First-principles data

DFT-r2SCAN run on GaPOS3 (#1), +2.4% uniaxial strain along [001], other dimensions held finished: lowest optical phonon at the zone centre (negative if imaginary) = 90.44 cm⁻¹, mean electronic relative permittivity = 4.347, long-wavelength refractive index (mean over directions) = 2.085
DFT-PBEsol run on L12 Mn3Ge (Pm-3m), +1.2% uniaxial strain along [001] finished: density of states within about 0.2 eV of the Fermi level = 1.124 states/eV per atom, mean Fermi velocity = 1.867 10⁵ m/s, spin polarisation near the Fermi level = 62.21 %, largest spin moment on one atom = 1.701 μB, energy relative to the unstrained cell = 0.381 meV/atom, uniaxial stress, positive in tension = 0.978 GPa; vs experiment: unstrained Mn3Ge (Pm-3m): ordered moment 0.87 μB (powder, for Mn, saturation magnetisation per Mn)
rVV10 run on As4Se3SBr4 (#8) finished: hole mass (harmonic mean over directions) = 1.875 m_e, shear modulus (Hill average) = 11.57 GPa, Young's modulus (Hill average) = 30.16 GPa, highest zone-centre vibration of the computed cell = 281.0 cm⁻¹, energy of mixing from AsSeBr and AsSBr in the P21/m structure = 1.164 meV/atom, Poisson's ratio (Hill average) = 0.304
DFT-PBEsol run on CaCdAgIn intermetallic (#216) finished: volume = 21.8 Å³/atom
DFT-r2SCAN run on Au7Rh intermetallic (#225) finished: volume = 17.0 Å³/atom
DFT-PBEsol run on Fe6Ga3Al2V (Immm) finished: net magnetic moment = 0.20 μB/atom
DFT-PBEsol run on MgTaCu4 intermetallic (#216) finished: density of states within about 0.2 eV of the Fermi level = 0.690 states/eV per atom, shear modulus (Hill average) = 70.82 GPa, Young's modulus (Hill average) = 184.1 GPa, elastic constant C11 = 226.0 GPa, elastic constant C12 = 116.7 GPa, elastic constant C44 = 84.25 GPa
PET-OMat-S (machine-learned potential) run on V4Nb3 intermetallic (#139) finished: formation energy = 0.06 eV/atom